Q: What does DFT-r2SCAN give for VMg₂Br₆ (P3̄1m)?
A: The largest spin moment on one atom is 2.647 μB.

Task: estimate the DFT-PBE result for the (110) surface of L10 NiFe (P4/mmm) (7.1 Å film).
Answer: largest spin moment on one atom 2.977 μB

Task: estimate the revPBE result for Fe₂BiTiO₆ (R3) (remark: not the ground state).
Answer: largest spin moment on one atom 3.558 μB

Q: What does DFT (LDA) give for bismuth-site manganese (MnBi) (site 3 of 3) in Bi₃SbSe₂Te₄ (Cm) (1 in 9)?
A: The largest spin moment on one atom is 4.185 μB.

Task: estimate the DFT-PBEsol result for caesium nickel chloride (P6₃/mmc).
Answer: largest spin moment on one atom 1.439 μB
In experiments on it, the ordered moment is 1.05 μB (for Ni, extrapolated to 0 K).

Q: What does DFT-PBE give for Cr substituting for W in WSiC2 (R3m) (1 in 7) (remark: doubtful)?
A: The largest spin moment on one atom is 1.768 μB.

Q: What does DFT-r2SCAN give for a neutral Ba vacancy in Ba2SnTiO6 (Amm2) (30-atom cell)?
A: The largest spin moment on one atom is 0.169 μB.

Task: estimate the DFT-r2SCAN result for the (001) surface plane of NiSrO₂ (Cmcm) (7.4 Å film).
Answer: largest spin moment on one atom 1.365 μB

Q: What does DFT-PBE give for the (001) surface plane of Ni₃LiNa₂O₆ (P1̄) (12.4 Å film)?
A: The largest spin moment on one atom is 0.820 μB.

Task: estimate the PW91 result for a neutral nitrogen monovacancy (VN) (site 1 of 2) in β-trisilicon tetranitride (28-atom cell).
Answer: largest spin moment on one atom 0.101 μB

Task: estimate the DFT (LDA) result for Mg₄CoO₅ (Immm).
Answer: largest spin moment on one atom 2.482 μB

Q: What does WC give for a 2D sheet of Mn₂AsPS₆?
A: The largest spin moment on one atom is 1.926 μB.

Task: estimate the DFT-PBEsol result for bromine-site sulfur (SBr) in K₄Br₃Cl (Im3̄m) (1 in 12) (remark: doubtful).
Answer: largest spin moment on one atom 0.696 μB

Q: What does DFT-PBE give for NiMg₃F₈ (P2/m)?
A: The largest spin moment on one atom is 1.762 μB.

Q: What does DFT-HSE06 give for FeBi₂ScO₆ (R3) (remark: not the ground state)?
A: The largest spin moment on one atom is 4.194 μB.

Task: estimate the DFT-r2SCAN result for the (110) surface plane of MnTi₂Ca₂O₈ (C2/m) (5.2 Å film).
Answer: largest spin moment on one atom 2.501 μB

Task: estimate the DFT-PBE result for a neutral germanium monovacancy (VGe) in Ge₃Si₃N₈ (R3) (28-atom cell) (remark: doubtful).
Answer: largest spin moment on one atom 0.490 μB

Task: estimate the DFT-PBE result for sodium manganese(III) oxide (P2/c).
Answer: largest spin moment on one atom 3.055 μB
When NaMnO2 (C2/m) is measured, the ordered moment is 2.92 μB (for Mn).

Q: What does DFT-r2SCAN give for a neutral silicon monovacancy (VSi) in zinc orthosilicate (I4̄2d) (28-atom cell) (remark: doubtful)?
A: The largest spin moment on one atom is 0.757 μB.

Q: What does DFT-PBEsol give for the (010) surface plane of VTiO₄ (Pc) (9.1 Å film)?
A: The largest spin moment on one atom is 1.067 μB.

Task: estimate the DFT-PBEsol result for the (001) surface plane of iron difluoride (P4₂/mnm) (5.6 Å film) (remark: not the ground state).
Answer: largest spin moment on one atom 3.355 μB

Task: estimate the DFT-HSE06 result for H₂NiO₂ (P3̄m1).
Answer: largest spin moment on one atom 1.732 μB
As measured, H2NiO2 (P-3m1) has an ordered moment of 2 μB (beta, brucite type, powder, for Ni, neutron diffraction).

Task: estimate the PBE+U result for Fe₂Se₃O₉ (P6₃/m) (remark: not the ground state).
Answer: largest spin moment on one atom 4.205 μB

Task: estimate the vdW-DF-cx result for the (001) surface plane of VHfO₄ (P2₁) (9.9 Å film).
Answer: largest spin moment on one atom 1.075 μB

Q: What does DFT-PBE give for the (001) surface plane of tetragonal ErLiO₂ (7.8 Å film)?
A: The largest spin moment on one atom is 2.896 μB.

Task: estimate the DFT-r2SCAN result for CaIrO3 (Cmcm) (remark: doubtful).
Answer: largest spin moment on one atom 0.430 μB

Q: What does DFT-PBE give for sulfur-site arsenic (AsS) (3-fold site) in a sheet of Bi₄S₃Te₃ (1 in 6)?
A: The largest spin moment on one atom is 0.207 μB.

Task: estimate the DFT-r2SCAN result for Ta substituting for Ru in RuSe2 (Pa-3) (1 in 8) (remark: doubtful).
Answer: largest spin moment on one atom 1.105 μB

Task: estimate the DFT-PBEsol result for the (112̄0) surface plane of iron palladium (R3̄m) (6.7 Å film) (remark: doubtful: differences from other cells or methods may come from unequal k-meshes, smearings or other settings).
Answer: largest spin moment on one atom 3.064 μB

Q: What does r²SCAN+rVV10 give for MnNi (P4/mmm)?
A: The largest spin moment on one atom is 3.302 μB.

Q: What does r²SCAN+rVV10 give for the (110) surface plane of chromium(III) tantalate (I4₁md) (9.3 Å film)?
A: The largest spin moment on one atom is 2.372 μB.

Q: What does RPBE give for MoOS (F-43m)?
A: The largest spin moment on one atom is 1.722 μB.